Simulation summary

L10 GaTi / DFT-PBEsol / lowest optical phonon frequency at Γ (imaginary shown as negative): 202.3 cm⁻¹
cubic cadmium telluride in #216, +3.6% uniaxial strain along [001] / AM05 / cell volume per atom: 35 Å^3/atom [experiment: unstrained CdTe (F-43m): volume 34.01 Å³/atom (diffraction)]
Cl6Mo in #229 / rev-vdW-DF2 / cell volume per atom: 34 Å^3/atom
ordered Sn0.25Si0.75 in #160, +1.5% uniaxial strain along [0001] / CHGNet 0.3.0 (machine-learned potential) / lowest optical phonon frequency at Γ (imaginary shown as negative): 56.98 cm⁻¹
Co2Pd in #164, -1.5% uniaxial strain along [0001] / DFT (LDA) / total magnetic moment per atom: 1.2 Bohr magnetons per atom
Ca2O6SiTi in #123 / PW91 (remark: doubtful: it includes the strain energy of another functional's geometry) / E_form: -3.2 eV atom⁻¹
ZnSiN2 in P-6m2 / PBEsol+D3(BJ) / cell volume per atom: 11 Å^3/atom
LiPd in P-6m2, +1.5% biaxial strain in the (10-10) plane / DFT-PBEsol / unit cell dimension c: 4.205 angstrom / theoretical density: 6.845 g/cm^3 / average distance from each atom to its closest neighbor: 2.627 angstrom / minimum distance from Pd to its nearest neighbors: 2.627 angstrom / longest Pd–neighbour distance in the first coordination sphere: 2.783 angstrom / out-of-plane strain ε⊥ for the (10-10) orientation: -0.990 % [experiment: unstrained LiPd (P-6m2): a = 2.751, c = 4.227 Å (diffraction)]
CrTiCN in R3m, -3% biaxial strain in the (0001) plane / DFT (LDA) (remark: doubtful) / total magnetic moment per atom: 0.0 Bohr magnetons per atom
GeSe (germanium selenide), two-dimensional structure / r2SCAN+rVV10 / theoretical Eg: 1.1 eV
O9Pb2SnTi3 in #123 / DFT-PBE / hole effective mass (harmonic mean over directions): 0.452 m0
ordered Sc0.8Al0.2N in #71 / r2SCAN+rVV10 / cell volume per atom: 11 Å^3/atom
Ca2O6TaTi in #87 / revPBE / density of electronic states g(E) within roughly 0.2 eV on either side of the Fermi level: 0.250 states/eV per atom
SnO2 (tin dioxide) in #180 / DFT-PBE / total energy with respect to the rutile-type structure: 385.7 meV/atom
ordered InP0.5As0.5 in #160, -2.4% biaxial strain in the (0001) plane / r2SCAN+rVV10 / theoretical minimum direct band gap: 0.305 eV
ordered Mg0.5Zn0.5O in #26, -1% uniaxial strain along [100] / PET-OMat-S+D3(BJ) (machine-learned potential) / lowest optical phonon frequency at Γ (imaginary shown as negative): 97.18 cm⁻¹
HfO2 (hafnia) in #137, -3% biaxial strain in the (001) plane, other dimensions held / HSE06@PBE / theoretical minimum direct band gap: 6.561 eV [experiment: unstrained HfO2 (phase not stated): smallest direct gap 5.9 eV]
W5Mo in Cmmm / DFT-r2SCAN / density of electronic states g(E) within roughly 0.2 eV on either side of the Fermi level: 0.431 states/eV per atom
As3CuZn4 in #187 / DFT-PBEsol / E_form: 0.1 eV atom⁻¹
Ge3SiC2 in P3m1 / GFN1-xTB (tight binding) (remark: without LO-TO splitting) / maximum zone-center phonon frequency (no LO-TO splitting): 976 cm⁻¹
NbO6Pb2Sc in #38 / DFT-r2SCAN / lattice constant a: 8.063 angstrom / b: 5.841 angstrom / unit cell dimension c: 5.947 angstrom / theoretical density: 7.688 g/cm^3 / average distance from each atom to its closest neighbor: 2.033 angstrom
CaFe2O6Pb in #123 / PET-OMat-S (machine-learned potential) / lowest optical phonon frequency at Γ (imaginary shown as negative): 35.06 cm⁻¹
TlCrS2 in R-3m / DFT-PBEsol (remark: not the ground state) / largest single-site spin moment (m_max): 2.551 μB
Fe5P5Sr4 in #63 / DFT-PBE / lattice constant a: 3.903 angstrom / b: 33.05 angstrom / unit cell dimension c: 8.484 angstrom
1T-platinum disulfide / vdW-DF-C09 (remark: doubtful: it relaxed to a cell whose proportions differ from the given one's by over 8%) / GH: 48.92 GPa / Hill-averaged Young's modulus: 117.7 GPa / elastic stiffness c11: 228.9 GPa / elastic stiffness c12: 69.59 GPa / elastic stiffness c13: 42.99 GPa / elastic stiffness c33: 41.93 GPa
Sc2InAlN4 in P3m1 / B3LYP / theoretical minimum direct band gap: 3.137 eV
Ga2In2SSe3 in #156, -3% biaxial strain in the (0001) plane / GW (G0W0 from PBE) / theoretical Eg: 1.9 eV
HfO5Sc2 in #36, -3.6% uniaxial strain along [100], other dimensions held / WC (remark: doubtful) / hole effective mass (harmonic mean over directions): 1.196 m0
CInMn3 in #221, spins ferromagnetic / DFT-PBEsol / total magnetic moment per atom: 0.9 Bohr magnetons per atom
fcc copper / PBE+D3(BJ) (remark: doubtful: it includes the strain energy of another functional's geometry) / total energy with respect to the P63/mmc structure: -3.77 meV/atom
Mo2O11V2 in #166 / HSEsol / theoretical minimum direct band gap: 1.689 eV
Ca2MgO6Zn3 in #146, -3% biaxial strain in the (0001) plane / HSE06@PBE / theoretical minimum direct band gap: 3.446 eV